Simulation summary

1. PdRuVSi₃ [Pmm2], constrained to the VRuCoSi₃ lattice: r2SCAN N(E) within ~0.2 eV of EF 0.416 states/eV per atom
2. AgNi₄ [I4/m]: optB88-vdW+SOC N(E) within ~0.2 eV of EF 1.559 states/eV per atom, maximum local spin moment 0.524 μB, largest single-atom μ_orb (magnitude) 0.048 μB
3. C15 Al₂Pu: WC (remark: not the ground state; doubtful: the average over energy may be far from the value at the Fermi level itself, and can even change the other way) N(E) within ~0.2 eV of EF 1.892 states/eV per atom
4. CdHg₂Te₃ [I4/mmm], constrained to the Hg₂ZnTe₃ lattice: PBEsol N(E) within ~0.2 eV of EF 0.471 states/eV per atom
5. rhenium hexafluoride [R3̄], under 4 GPa pressure: rev-vdW-DF2 N(E) within ~0.2 eV of EF 0.936 states/eV per atom, spin polarization near the Fermi level 99.70 %, maximum local spin moment 0.781 μB
6. Ni₅Rh₃ [I4̄m2]: PBEsol N(E) within ~0.2 eV of EF 1.672 states/eV per atom, spin polarization near the Fermi level -25.36 %, Voigt–Reuss–Hill shear modulus 110.0 GPa, VRH Young's modulus 286.5 GPa, C11 326.8 GPa, C12 202.0 GPa
7. Mo₂TaB₂ [P4/mbm], (001) plane strained biaxially by +1.6%: HSE06 N(E) within ~0.2 eV of EF 0.406 states/eV per atom, half-trace of the in-plane stress tensor (compression negative) 9.981 GPa
8. bcc iron: PBEsol N(E) within ~0.2 eV of EF 0.954 states/eV per atom, Fermi-surface average of vF 4.169 10⁵ m/s, spin polarization near the Fermi level 43.90 %, maximum local spin moment 2.071 μB, MAE (positive for easy axis) 0.000 meV per atom, E_MCA/V (easy axis positive) 0.000 MJ/m³ [experiment: ordered moment = 2.2 μB (for Fe, neutron scattering), magnetic anisotropy constant = 0.048 MJ/m³ (α)]
9. LaCoGe [P4/nmm], -2.25% biaxial strain in the (001) plane, other dimensions held: rVV10 N(E) within ~0.2 eV of EF 0.598 states/eV per atom, spin polarization near the Fermi level 35.02 %, maximum local spin moment 0.462 μB, half-trace of the in-plane stress tensor (compression negative) -4.275 GPa
10. ZrCo₂Si₂ [I4/mmm], -2% uniaxial deformation along [100]: PBEsol N(E) within ~0.2 eV of EF 0.488 states/eV per atom, total energy per atom referenced to zero strain 4.161 meV per atom, applied uniaxial stress (σ > 0 for tension) -5.157 GPa
11. L21 AlNi₂V: HSE12s N(E) within ~0.2 eV of EF 0.432 states/eV per atom, Fermi-surface average of vF 5.064 10⁵ m/s
12. Nb2S3Te, sheet: LDA N(E) within ~0.2 eV of EF 0.819 states/eV per atom